Relaxed structures from a DFT study of Gd on B's site in BN (F-43m)

They can include metastable forms and reference structures, such as a clean host or a free molecule. Learned potentials proposed many of the starting structures, and made any amorphous part.

A periodic cell (B63GdN64), relaxed in r2SCAN with forces of up to 0.20 eV/Å left:
128
Lattice="-7.2194 0 7.2194 0 7.2194 7.2194 -7.2194 7.2194 0" pbc="T T T"
Gd -7.219 7.218 0.034
B -1.805 3.609 1.804
B -3.609 5.414 1.804
N -2.706 2.705 2.703
N -4.514 4.513 2.703
N -6.326 6.324 2.703
N -8.114 8.112 2.702
B -1.806 1.804 3.61
B -3.61 3.609 3.608
B 0 3.61 3.611
B -5.415 5.414 3.61
B -7.22 7.218 3.613
B -3.609 7.219 3.611
B -5.407 9.031 3.625
N -4.514 2.706 4.51
N -6.315 4.513 4.511
N -2.707 4.512 4.51
N -8.123 6.315 4.513
N -4.514 6.314 4.511
N -9.926 8.123 4.511
N -6.316 8.122 4.513
N -8.125 9.924 4.511
B -3.608 1.805 5.413
B -9.031 3.622 5.408
B -5.415 3.61 5.414
B -1.806 3.607 5.414
B -7.218 5.414 5.415
B -3.612 5.413 5.414
B -9.024 7.22 5.415
B -5.416 7.217 5.415
B -7.221 9.023 5.414
B -3.624 9.03 5.407
B -5.409 10.815 5.408
N -6.323 2.706 6.321
N -8.123 4.514 6.314
N -4.514 4.512 6.312
N -9.924 6.315 6.314
N -6.318 6.317 6.316
N -2.708 6.321 6.321
N -11.731 8.116 6.321
N -8.122 8.12 6.315
N -4.515 8.121 6.314
N -9.926 9.924 6.312
N -6.317 9.923 6.314
N -8.117 11.731 6.321
B -7.218 3.613 7.218
B -3.61 3.609 7.219
B -9.024 5.415 7.22
B -5.415 5.414 7.218
B -10.825 7.22 7.218
B -7.22 7.219 7.219
B -3.614 7.217 7.218
B -9.024 9.023 7.218
B -5.416 9.022 7.22
B -7.222 10.824 7.218
B -3.61 10.828 7.218
B -12.574 9.084 7.258
B -9.086 12.573 7.259
N -8.114 2.705 8.112
N -9.926 4.512 8.121
N -6.316 4.514 8.121
N -11.732 6.324 8.113
N -8.121 6.317 8.119
N -4.515 6.314 8.121
N -9.925 8.123 8.121
N -6.318 8.12 8.119
N -2.707 8.113 8.113
N -8.124 9.923 8.121
N -4.514 9.925 8.121
N -11.687 9.971 8.123
N -9.973 11.685 8.123
N -6.326 11.732 8.112
N -13.282 8.375 8.367
N -8.378 13.281 8.367
B -7.221 5.414 9.023
B -9.024 7.218 9.023
B -5.416 7.219 9.023
B -10.814 9.032 9.033
B -7.219 9.023 9.023
B -3.611 9.023 9.023
B -12.626 10.843 9.032
B -9.033 10.813 9.032
B -5.416 10.827 9.023
B -10.845 12.625 9.032
B -12.572 7.263 9.083
B -14.394 9.085 9.083
B -7.265 12.571 9.083
B -9.087 14.393 9.083
N -8.124 4.511 9.923
N -9.926 6.314 9.923
N -6.316 6.315 9.922
N -8.124 8.122 9.922
N -4.514 8.123 9.923
N -9.927 9.926 9.927
N -6.316 9.925 9.922
N -11.732 11.73 9.927
N -11.687 8.123 9.97
N -13.535 9.971 9.97
N -8.125 11.685 9.97
N -9.972 13.533 9.971
B -9.025 5.413 10.826
B -5.408 5.407 10.816
B -7.22 7.218 10.824
B -3.611 7.218 10.83
B -9.032 9.03 10.816
B -5.415 9.023 10.826
B -10.83 10.828 10.83
B -7.22 10.827 10.83
B -9.033 12.625 10.845
N -8.118 6.321 11.727
N -9.968 8.122 11.689
N -6.322 8.116 11.726
N -11.731 9.926 11.731
N -8.124 9.967 11.689
N -13.535 11.689 11.689
N -9.928 11.729 11.731
N -11.691 13.534 11.689
B -9.079 7.259 12.576
B -7.26 9.077 12.576
B -14.399 12.579 12.576
B -10.816 12.627 12.627
B -12.58 14.398 12.576
N -8.357 8.354 13.292
N -13.302 13.302 13.291
N -9.968 9.967 13.533
N -11.691 11.69 13.533
B -9.081 9.079 14.393
B -12.578 12.577 14.393

A periodic cell (B63GdN64, charge +2), relaxed in r2SCAN with forces of up to 0.64 eV/Å left:
128
Lattice="-7.2194 0 7.2194 0 7.2194 7.2194 -7.2194 7.2194 0" pbc="T T T"
B -3.612 3.609 0.008
B -1.813 3.608 1.807
B -3.608 5.405 1.806
N -2.711 2.699 2.697
N -4.518 4.507 2.696
N -6.323 6.337 2.683
N -8.099 8.112 2.684
B -3.616 0.004 3.611
B -1.815 1.808 3.606
B -7.213 3.604 3.61
B -3.615 3.603 3.603
B -0.013 3.623 3.622
B -9.031 5.409 3.626
B -5.411 5.402 3.605
B -1.815 5.403 3.597
B -7.216 7.22 3.615
B -3.597 7.202 3.62
B -5.394 9.045 3.65
N -4.519 2.699 4.504
N -6.317 4.509 4.506
N -2.717 4.5 4.498
N -8.121 6.317 4.506
N -4.521 6.309 4.501
N -9.927 8.121 4.505
N -6.314 8.124 4.507
N -8.127 9.918 4.502
B -3.61 1.806 5.401
B -9.027 3.623 5.412
B -5.412 3.607 5.401
B -1.815 3.595 5.398
B -10.818 5.414 5.413
B -7.218 5.416 5.414
B -3.626 5.4 5.396
B -0.004 5.357 5.358
B -9.022 7.22 5.414
B -5.418 7.215 5.413
B -1.868 7.21 5.352
B -7.223 9.02 5.413
B -3.622 9.023 5.41
B -5.416 10.82 5.412
N -6.319 2.693 6.331
N -8.12 4.511 6.315
N -4.519 4.504 6.305
N -9.927 6.318 6.316
N -6.317 6.314 6.311
N -2.728 6.299 6.3
N -11.74 8.119 6.329
N -8.124 8.12 6.312
N -4.515 8.118 6.311
N -9.932 9.919 6.305
N -6.321 9.923 6.312
N -8.137 11.711 6.303
B -7.215 3.619 7.219
B -3.602 3.616 7.191
B -1.876 5.342 7.194
B -9.022 5.416 7.22
B -5.418 5.413 7.214
B -10.818 7.222 7.219
B -7.221 7.217 7.216
B -3.626 7.205 7.206
B -9.024 9.02 7.214
B -5.421 9.018 7.216
B -12.532 9.119 7.237
B -1.87 9.056 7.185
B -7.231 10.812 7.209
Gd -14.352 7.338 7.4
N -8.102 2.694 8.113
N -9.928 4.509 8.119
N -6.313 4.512 8.123
N -11.74 6.333 8.115
N -8.123 6.314 8.119
N -4.516 6.31 8.117
N -9.925 8.125 8.123
N -6.321 8.118 8.118
N -2.713 8.107 8.107
N -8.128 9.922 8.118
N -4.517 9.921 8.118
N -9.969 11.688 8.127
N -6.33 11.726 8.108
N -11.664 9.993 8.152
N -8.379 13.277 8.272
N -13.178 8.467 8.438
B -5.398 3.653 9.045
B -7.223 5.415 9.021
B -3.628 5.409 9.027
B -9.023 7.215 9.021
B -5.421 7.216 9.019
B -10.784 9.04 9.045
B -7.222 9.017 9.02
B -3.621 9.022 9.024
B -9.03 10.811 9.026
B -5.416 10.818 9.023
B -1.883 7.183 9.055
B -12.523 7.254 9.115
B -14.397 9.132 9.119
B -7.251 12.556 9.053
N -8.128 4.506 9.918
N -9.931 6.309 9.919
N -6.32 6.312 9.923
N -8.127 8.118 9.923
N -4.518 8.119 9.921
N -9.913 9.934 9.936
N -6.319 9.92 9.921
N -11.726 11.744 9.937
N -11.663 8.146 9.991
N -13.513 9.993 9.99
N -8.13 11.7 9.957
N -9.958 13.529 9.957
B -5.417 5.412 10.822
B -7.23 7.209 10.817
B -9.028 9.023 10.819
B -5.417 9.02 10.821
B -10.823 10.835 10.836
N -8.134 6.305 11.714
N -9.96 8.119 11.697
N -6.33 8.108 11.729
N -11.724 9.935 11.744
N -8.127 9.956 11.703
N -13.541 11.701 11.702
N -9.925 11.734 11.736
N -11.704 13.533 11.706
B -7.253 9.05 12.572
B -12.608 14.403 12.579
N -8.346 8.27 13.313
N -13.394 13.329 13.331
N -9.955 9.956 13.53
N -11.704 11.705 13.532
B -12.605 12.577 14.406

A periodic cell (B63GdN64, charge +2, atomic moments summing to 1.8 μB), relaxed in r2SCAN with forces of up to 0.57 eV/Å left:
128
Lattice="-7.2194 0 7.2194 0 7.2194 7.2194 -7.2194 7.2194 0" pbc="T T T"
B -3.612 3.609 0.016
Gd -7.223 7.226 0.157
B -3.616 1.807 1.81
B -5.411 3.603 1.809
B -1.808 3.616 1.81
B -3.602 5.41 1.808
N -2.704 2.704 2.698
N -4.514 4.514 2.698
N -6.329 6.329 2.685
N -8.109 8.107 2.684
B -3.615 0.006 3.614
B -5.409 1.808 3.601
B -1.81 1.808 3.608
B -7.211 3.605 3.613
B -3.61 3.608 3.604
B -0.007 3.613 3.615
B -9.036 5.404 3.635
B -5.41 5.408 3.608
B -1.809 5.408 3.601
B -7.22 7.218 3.615
B -3.606 7.21 3.614
B -5.405 9.033 3.637
N -4.51 2.708 4.505
N -6.315 4.513 4.505
N -2.709 4.509 4.503
N -8.123 6.315 4.508
N -4.515 6.313 4.504
N -9.924 8.123 4.504
N -6.318 8.12 4.507
N -8.124 9.923 4.504
B -3.601 1.81 5.403
B -9.027 3.629 5.408
B -5.407 3.616 5.402
B -1.811 3.6 5.403
B -10.813 5.413 5.409
B -7.217 5.418 5.414
B -3.618 5.406 5.402
B -9.021 7.221 5.414
B -5.418 7.215 5.413
B -7.223 9.02 5.414
B -3.632 9.024 5.409
B -5.415 10.81 5.41
N -6.316 2.709 6.317
N -8.121 4.513 6.313
N -4.512 4.511 6.306
N -9.925 6.317 6.313
N -6.317 6.316 6.312
N -2.71 6.313 6.316
N -11.728 8.123 6.316
N -8.122 8.121 6.313
N -4.516 8.118 6.314
N -9.927 9.926 6.306
N -6.32 9.923 6.314
N -8.125 11.728 6.316
B -7.214 3.624 7.215
B -3.611 3.607 7.201
B -9.021 5.418 7.22
B -5.417 5.415 7.213
B -10.815 7.224 7.215
B -7.22 7.218 7.217
B -3.624 7.211 7.214
B -9.024 9.021 7.213
B -5.419 9.02 7.22
B -12.547 9.107 7.225
B -7.227 10.815 7.215
B -9.11 12.545 7.226
N -8.108 2.701 8.11
N -9.926 4.511 8.119
N -6.314 4.514 8.12
N -11.735 6.328 8.112
N -8.121 6.317 8.118
N -4.516 6.313 8.119
N -9.924 8.123 8.12
N -6.318 8.12 8.118
N -2.704 8.107 8.111
N -8.126 9.922 8.119
N -4.513 9.925 8.121
N -11.679 9.979 8.133
N -9.982 11.675 8.132
N -6.33 11.734 8.112
N -13.236 8.416 8.356
N -8.419 13.237 8.353
B -5.403 3.638 9.033
B -7.221 5.417 9.021
B -3.638 5.402 9.032
B -9.022 7.216 9.021
B -5.418 7.22 9.021
B -10.801 9.035 9.032
B -7.218 9.021 9.021
B -9.036 10.8 9.031
B -12.546 7.255 9.087
B -14.399 9.109 9.089
B -7.257 12.547 9.086
B -9.11 14.397 9.088
N -8.123 4.511 9.923
N -9.927 6.314 9.924
N -6.317 6.316 9.923
N -8.122 8.121 9.923
N -4.512 8.122 9.923
N -9.925 9.924 9.933
N -6.315 9.925 9.923
N -11.735 11.734 9.934
N -11.684 8.135 9.971
N -13.522 9.972 9.971
N -8.136 11.684 9.97
N -9.974 13.522 9.971
B -5.412 5.412 10.818
B -7.22 7.218 10.817
B -9.028 9.027 10.813
B -10.83 10.829 10.832
N -8.119 6.319 11.728
N -9.962 8.129 11.699
N -6.32 8.118 11.727
N -11.731 9.928 11.735
N -8.129 9.96 11.699
N -13.532 11.697 11.7
N -9.93 11.729 11.734
N -11.699 13.532 11.7
B -9.081 7.225 12.571
B -7.227 9.077 12.571
B -14.427 12.58 12.576
B -12.582 14.425 12.576
N -8.34 8.336 13.296
N -13.335 13.334 13.314
N -9.96 9.958 13.521
N -11.701 11.699 13.524
B -9.082 9.078 14.422
B -12.583 12.581 14.419

A periodic cell (B63GdN64, charge +1, atomic moments summing to 1 μB), relaxed in r2SCAN with forces of up to 0.40 eV/Å left:
128
Lattice="-7.2194 0 7.2194 0 7.2194 7.2194 -7.2194 7.2194 0" pbc="T T T"
Gd -7.26 7.161 0.176
N -2.704 2.705 2.695
N -4.512 4.513 2.695
N -6.332 6.325 2.685
N -8.111 8.104 2.684
B -1.808 1.808 3.604
B -3.609 3.609 3.602
B -5.409 5.408 3.605
B -7.22 7.216 3.612
B -5.404 9.03 3.628
N -4.508 2.708 4.5
N -6.314 4.513 4.501
N -2.705 4.511 4.501
N -8.123 6.312 4.505
N -4.514 6.314 4.502
N -9.922 8.123 4.5
N -6.316 8.119 4.505
N -8.122 9.923 4.502
B -3.601 1.808 5.401
B -5.409 3.614 5.402
B -1.808 3.604 5.401
B -7.216 5.413 5.411
B -3.613 5.408 5.401
B -9.022 7.22 5.411
B -5.415 7.214 5.412
B -7.221 9.021 5.411
B -3.619 9.024 5.408
B -5.41 10.815 5.408
N -6.31 2.712 6.309
N -8.119 4.511 6.309
N -4.51 4.512 6.304
N -9.924 6.316 6.308
N -6.316 6.314 6.309
N -2.707 6.312 6.319
N -11.721 8.126 6.307
N -8.12 8.119 6.309
N -4.513 8.117 6.311
N -9.922 9.925 6.303
N -6.318 9.923 6.311
N -8.121 11.73 6.319
B -7.211 3.616 7.21
B -3.612 3.603 7.202
B -9.021 5.414 7.215
B -5.415 5.412 7.212
B -10.818 7.225 7.209
B -7.218 7.216 7.215
B -3.619 7.211 7.214
B -9.022 9.02 7.211
B -5.416 9.019 7.217
B -12.555 9.099 7.222
B -7.224 10.817 7.214
B -9.117 12.54 7.23
N -8.109 2.704 8.107
N -9.924 4.51 8.115
N -6.312 4.512 8.117
N -11.73 6.327 8.106
N -8.12 6.315 8.114
N -4.515 6.31 8.118
N -9.922 8.122 8.115
N -6.316 8.119 8.115
N -2.703 8.104 8.11
N -8.124 9.92 8.118
N -4.511 9.924 8.115
N -11.679 9.974 8.123
N -9.984 11.67 8.131
N -6.332 11.734 8.108
N -13.252 8.403 8.329
N -8.454 13.206 8.402
B -9.024 3.612 9.019
B -5.403 3.628 9.029
B -10.822 5.411 9.019
B -7.219 5.415 9.019
B -3.645 5.395 9.036
B -9.02 7.216 9.018
B -5.416 7.218 9.02
B -10.805 9.031 9.028
B -7.217 9.018 9.02
B -3.612 9.025 9.021
B -9.039 10.79 9.035
B -5.41 10.823 9.022
B -12.548 7.26 9.072
B -14.395 9.105 9.071
B -7.258 12.533 9.101
B -9.121 14.399 9.099
N -8.122 4.51 9.918
N -9.924 6.313 9.917
N -6.314 6.314 9.919
N -8.12 8.119 9.919
N -4.51 8.123 9.917
N -9.926 9.917 9.931
N -6.313 9.925 9.917
N -11.737 11.727 9.931
N -11.687 8.127 9.964
N -13.527 9.966 9.964
N -8.137 11.673 9.975
N -9.981 13.518 9.975
B -7.22 3.614 10.83
B -9.023 5.412 10.818
B -5.411 5.41 10.818
B -10.821 7.215 10.83
B -7.215 7.22 10.819
B -3.619 7.22 10.834
B -9.024 9.022 10.818
B -5.411 9.024 10.819
B -10.831 10.823 10.833
B -7.215 10.814 10.835
B -9.04 12.615 10.86
N -8.116 6.318 11.72
N -9.956 8.118 11.697
N -6.312 8.122 11.716
N -11.73 9.923 11.732
N -8.118 9.955 11.695
N -13.536 11.697 11.697
N -9.93 11.724 11.735
N -11.697 13.536 11.693
B -9.059 7.251 12.576
B -7.241 9.066 12.578
B -9.026 10.835 12.627
B -14.403 12.596 12.573
B -10.818 12.628 12.626
B -12.585 14.415 12.576
N -8.297 8.315 13.321
N -13.332 13.357 13.314
N -9.957 9.954 13.531
N -11.699 11.696 13.531
B -9.064 9.074 14.387
B -10.827 10.826 14.433
B -12.577 12.589 14.386

A periodic cell (B139GdN140), relaxed in r2SCAN with forces of up to 0.35 eV/Å left:
280
Lattice="0 -10.829 -7.2194 10.829 7.2194 0 7.2194 0 10.829" pbc="T T T"
Gd 10.828 -3.606 -7.214
N 2.773 -8.059 -6.308
N 1.156 -9.672 -6.062
N 9.673 -4.764 -6.064
B 3.639 -9.01 -5.394
B 1.825 -7.191 -5.4
B 5.417 -7.221 -5.408
B 7.193 -5.431 -5.395
B 8.955 -3.659 -5.345
B 10.879 -1.733 -5.345
N 4.526 -8.117 -4.498
N 2.721 -6.304 -4.506
N 6.308 -6.326 -4.498
N 4.521 -4.51 -4.514
N 6.32 -2.705 -4.514
N 9.932 -2.712 -4.509
N 2.77 -9.918 -4.445
N 0.91 -8.055 -4.449
N 8.061 -4.52 -4.448
B 1.819 -9.004 -3.58
B 3.616 -7.213 -3.603
B 7.216 -7.228 -3.597
B 1.811 -5.413 -3.611
B 5.412 -5.414 -3.603
B 9.007 -5.432 -3.577
B 3.622 -3.614 -3.617
B 7.195 -3.611 -3.583
B 10.826 -3.609 -3.603
B 9.023 -1.802 -3.608
B 10.83 0.031 -3.582
N 2.712 -8.108 -2.693
N 6.319 -8.125 -2.697
N 4.514 -6.315 -2.705
N 8.114 -6.327 -2.688
N 2.721 -4.522 -2.715
N 6.306 -4.511 -2.693
N 9.922 -4.516 -2.7
N 4.53 -2.715 -2.717
N 8.119 -2.704 -2.701
N 11.728 -2.701 -2.706
N 6.321 -0.903 -2.71
N 9.923 -0.896 -2.702
N 8.12 0.901 -2.709
N 11.732 0.923 -2.691
B 3.608 -9.018 -1.802
B 5.415 -7.214 -1.807
B 3.616 -5.417 -1.804
B 7.215 -5.41 -1.8
B 10.827 -5.418 -1.8
B 1.823 -3.637 -1.821
B 5.418 -3.614 -1.8
B 9.022 -3.608 -1.801
B 12.625 -3.608 -1.809
B 3.642 -1.823 -1.822
B 7.221 -1.803 -1.802
B 10.824 -1.8 -1.804
B 5.419 -0.002 -1.807
B 9.02 0.002 -1.802
B 12.632 0.013 -1.796
B 7.219 1.801 -1.806
B 10.827 1.814 -1.798
N 1.157 -1.159 -1.157
N 4.504 -8.109 -0.911
N 8.124 -8.125 -0.898
N 2.705 -6.308 -0.899
N 6.318 -6.304 -0.913
N 9.926 -6.321 -0.897
N 4.526 -4.524 -0.9
N 8.122 -4.51 -0.9
N 11.728 -4.513 -0.902
N 2.771 -2.769 -0.91
N 6.319 -2.707 -0.899
N 9.925 -2.705 -0.901
N 13.517 -2.703 -0.919
N 4.519 -0.908 -0.905
N 8.12 -0.901 -0.899
N 11.724 -0.895 -0.904
N 6.316 0.899 -0.902
N 9.922 0.906 -0.9
N 8.116 2.701 -0.903
N 11.733 2.71 -0.901
N 9.931 4.51 -0.895
B 5.398 -9.006 -0.025
B 3.602 -7.208 -0.003
B 7.218 -7.194 -0.023
B 5.419 -5.411 -0.003
B 9.026 -5.413 0.002
B 12.63 -5.416 0
B 3.635 -3.634 0
B 7.221 -3.608 0.002
B 10.827 -3.608 -0.001
B 14.409 -3.606 -0.028
B 1.875 -1.875 -0.049
B 5.417 -1.807 0.002
B 9.023 -1.803 0.001
B 12.622 -1.799 -0.008
B 3.616 -0.003 0.001
B 7.217 -0.002 0.003
B 10.823 0.005 0.001
B 5.41 1.796 0.002
B 9.019 1.803 0.003
B 12.63 1.811 0.003
B 7.191 3.58 0.004
B 10.826 3.606 0.003
B 8.954 5.345 0.052
N 6.309 -8.059 0.842
N 15.276 -2.697 0.839
N 4.502 -6.299 0.896
N 8.125 -6.312 0.901
N 11.73 -6.319 0.902
N 2.704 -4.509 0.905
N 6.319 -4.51 0.904
N 9.928 -4.51 0.901
N 13.53 -4.513 0.898
N 4.517 -2.71 0.906
N 8.123 -2.707 0.904
N 11.728 -2.704 0.899
N 2.709 -0.896 0.898
N 6.317 -0.904 0.906
N 9.924 -0.901 0.903
N 13.517 -0.888 0.892
N 4.513 0.899 0.909
N 8.117 0.899 0.906
N 11.723 0.909 0.902
N 6.3 2.687 0.907
N 9.918 2.704 0.909
N 8.057 4.447 0.913
N 11.721 4.513 0.898
B 7.17 -8.956 1.737
B 16.174 -3.558 1.736
B 5.397 -7.188 1.788
B 9.027 -7.219 1.805
B 7.221 -5.412 1.804
B 10.831 -5.413 1.802
B 5.417 -3.609 1.808
B 9.026 -3.609 1.804
B 12.632 -3.607 1.8
B 3.61 -1.806 1.808
B 7.22 -1.806 1.807
B 10.828 -1.803 1.803
B 14.408 -1.784 1.785
B 5.415 -0.006 1.811
B 9.022 -0.001 1.808
B 12.622 0.011 1.802
B 7.211 1.792 1.812
B 10.822 1.806 1.809
B 14.429 1.816 1.806
B 9.003 3.578 1.827
B 12.629 3.613 1.808
B 1.873 0.051 1.877
B 10.775 5.346 1.877
N 6.065 -9.675 2.455
N 8.117 -8.12 2.714
N 6.313 -6.31 2.703
N 9.933 -6.313 2.704
N 4.508 -4.508 2.708
N 8.124 -4.512 2.706
N 11.735 -4.51 2.703
N 15.339 -4.505 2.713
N 6.319 -2.709 2.71
N 9.928 -2.707 2.706
N 13.533 -2.701 2.7
N 4.516 -0.906 2.714
N 8.122 -0.905 2.71
N 11.729 -0.899 2.705
N 15.278 -0.836 2.696
N 6.315 0.895 2.715
N 9.924 0.9 2.712
N 13.516 0.923 2.706
N 8.11 2.688 2.722
N 11.725 2.708 2.713
N 13.531 4.516 2.708
N 11.722 6.324 2.712
N 9.915 4.449 2.774
B 7.22 -7.213 3.607
B 10.86 -7.193 3.612
B 5.411 -5.41 3.608
B 9.029 -5.414 3.605
B 12.643 -5.409 3.608
B 7.221 -3.612 3.608
B 10.834 -3.61 3.604
B 14.435 -3.607 3.607
B 5.417 -1.809 3.612
B 9.026 -1.807 3.609
B 12.635 -1.801 3.604
B 16.174 -1.734 3.557
B 3.636 0.001 3.641
B 7.219 -0.006 3.615
B 10.829 0 3.61
B 14.411 0.032 3.604
B 5.422 1.803 3.623
B 9.021 1.792 3.622
B 12.625 1.813 3.611
B 10.822 3.582 3.642
B 14.435 3.612 3.611
B 12.631 5.414 3.614
B 9.095 -8.956 3.661
N 8.128 -6.316 4.509
N 11.752 -6.302 4.513
N 6.316 -4.513 4.509
N 9.934 -4.515 4.505
N 13.54 -4.511 4.514
N 4.509 -2.709 4.511
N 8.125 -2.712 4.51
N 11.738 -2.708 4.504
N 15.34 -2.712 4.503
N 6.319 -0.907 4.516
N 9.93 -0.906 4.51
N 13.537 -0.897 4.506
N 17.152 -0.898 4.504
N 4.528 0.902 4.533
N 8.121 0.894 4.519
N 11.731 0.902 4.513
N 15.337 0.911 4.512
N 9.925 2.687 4.533
N 13.533 2.712 4.514
N 11.73 4.508 4.521
N 13.536 6.315 4.518
B 7.221 -5.42 5.406
B 10.842 -5.407 5.413
B 5.413 -3.61 5.411
B 9.03 -3.618 5.403
B 12.64 -3.607 5.411
B 7.222 -1.811 5.413
B 10.841 -1.808 5.403
B 14.441 -1.802 5.41
B 5.42 -0.002 5.424
B 9.028 -0.007 5.416
B 12.642 0.001 5.407
B 16.243 0.004 5.413
B 7.222 1.801 5.421
B 10.83 1.796 5.423
B 14.438 1.811 5.415
B 9.024 3.6 5.426
B 12.634 3.61 5.421
B 14.437 5.411 5.416
N 8.126 -4.53 6.298
N 6.316 -2.713 6.311
N 9.941 -2.719 6.298
N 8.128 -0.911 6.314
N 11.752 -0.904 6.298
N 15.344 -0.903 6.313
N 6.318 0.903 6.321
N 9.931 0.896 6.318
N 13.54 0.904 6.314
N 17.144 0.908 6.318
N 11.733 2.704 6.322
N 15.34 2.711 6.318
N 13.536 4.511 6.321
N 15.338 6.314 6.315
B 7.223 -3.639 7.19
B 9.046 -1.826 7.188
B 12.645 -1.805 7.21
B 7.222 -0.003 7.217
B 10.861 -0.007 7.192
B 14.441 0 7.216
B 9.027 1.799 7.223
B 12.639 1.805 7.22
B 16.24 1.806 7.218
B 10.829 3.606 7.222
B 14.44 3.611 7.221
B 16.244 5.413 7.219
N 8.132 -2.772 8.057
N 6.324 -0.898 8.12
N 9.994 -0.915 8.058
N 8.117 0.892 8.123
N 11.74 0.901 8.119
N 9.926 2.702 8.126
N 13.54 2.707 8.122
N 17.143 2.705 8.119
N 15.343 4.514 8.125
B 7.271 -1.876 8.954
B 9.096 -0.054 8.955
B 10.833 1.802 9.024
B 12.635 3.608 9.021
B 16.242 3.608 9.025
B 14.437 5.415 9.023
N 9.93 0.893 9.934
N 11.737 2.707 9.925
N 13.534 4.509 9.924
